Simulation summary

In experiments on C (Fd-3m), the volume is 5.67 Å³/atom (303 K, diffraction).
Q: What does AIREBO (force field) give for 4H diamond (C) (space group P6$_3$/mmc, hexagonal)?
A: The V/N is 6 Å³ per atom.